r²SCAN+U run on nickel stannate [R-3] finished: average volume per atom = 11.2 A^3/atom
r²SCAN+U run on Mn5V4O12 [C2/c] finished: average volume per atom = 11.1 A^3/atom
r2SCAN meta-GGA run on LiPrTe [P4/nmm] finished: average volume per atom = 25.6 A^3/atom
r2SCAN meta-GGA run on Mn6FeCo5 [Immm] finished: average volume per atom = 11.8 A^3/atom
r²SCAN+rVV10 run on Sr4Ta2O9 [P-3c1] finished: average volume per atom = 15.1 A^3/atom
r²SCAN+rVV10 run on Sr2SnSe2S2 [Ama2] finished: average volume per atom = 28.1 A^3/atom
r2SCAN meta-GGA run on Ag6Si2O7 [P2/c] finished: average volume per atom = 13.4 A^3/atom; vs measured: volume 13.57 Å³/atom (diffraction)
HSE06 hybrid DFT run on CuAlTeS [Cc] finished: average volume per atom = 22.8 A^3/atom
r2SCAN meta-GGA run on HfZr5C5 [Cm] finished: average volume per atom = 14.2 A^3/atom
r²SCAN+U run on CuInF6 [R-3] finished: average volume per atom = 12.4 A^3/atom
r²SCAN+rVV10 run on sulvanite-type Cu3NbTe4 finished: average volume per atom = 25.8 A^3/atom
r2SCAN meta-GGA run on Mg6Pt [Cmcm] finished: average volume per atom = 20.3 A^3/atom
HSE06+D3 run on LiSnI3 [Cmc21] finished: average volume per atom = 36.4 A^3/atom
r2SCAN meta-GGA run on SrZrP2 [R-3m] finished: average volume per atom = 23.1 A^3/atom
r²SCANh run on K2NaGaAs2 [Ibam] finished: average volume per atom = 27.3 A^3/atom; vs measured: volume 27.31 Å³/atom (diffraction)
r²SCAN+D4 run on GaSe2 [P-1] finished: average volume per atom = 25.9 A^3/atom
r2SCAN meta-GGA run on high cristobalite (silica) finished: average volume per atom = 16.9 A^3/atom; vs measured: volume 15.04 Å³/atom (diffraction)
rev-vdW-DF2 run on Nb3N2 [Immm] finished: average volume per atom = 12.3 A^3/atom
r2SCAN meta-GGA run on arsenic [R-3m] finished: average volume per atom = 28.4 A^3/atom; vs measured: As (Cmce): volume 22.13 Å³/atom (diffraction)
r2SCAN meta-GGA run on CdZnSeS [I212121] finished: average volume per atom = 23.8 A^3/atom
r2SCAN meta-GGA run on Pd5B [P21/c] finished: average volume per atom = 13.9 A^3/atom
r2SCAN meta-GGA run on Mg2ZnAs2 [P3m1] finished: average volume per atom = 20.0 A^3/atom
r2SCAN meta-GGA run on Ca4ZnO5 [I4] finished: average volume per atom = 13.0 A^3/atom
r2SCAN meta-GGA run on Zr4C3O [Cmmm] finished: average volume per atom = 12.8 A^3/atom